ScCo$_5$P$_3$ (Pnma)
functional: r2SCAN
scandium electric field gradient (V$_{zz}$): 0.80 ×10²¹ V/m²
Sc-site field-gradient asymmetry parameter: 0.87
Sc quadrupolar coupling magnitude: 4.27 MHz
highest-frequency Sc NQR line: 0.840 MHz

tricalcium magnesium disilicate (Ca$_3$MgSi$_2$O$_8$) (C2/c)
functional: r2SCAN
cell volume per atom: 11.7 Å³ per atom
measured: volume 11.76 Å³/atom (293 K, diffraction)